cadmium gallium oxide (Cc, #9) was studied in PBE, where its theoretical smallest direct gap equals 0.845 eV. As measured, CdGa2O4 (Fd-3m) has a band gap of 3.5 eV (powder, diffuse reflectance).
Within HSE06@PBE, Na3AlCSe (Ima2) (+2% biaxial strain in the (001) plane, other dimensions held) is found to have a theoretical smallest direct gap of 1.547 eV.
Within HSE06@PBE, Zn2CdHgS4 (P-42m) is found to have a theoretical smallest direct gap of 1.880 eV.
zinc-blende InP (F-43m) was studied in HSE06, where its theoretical smallest direct gap equals 1.036 eV. Experimentally, it has a band gap of 1.35 eV (cubic (-43m)).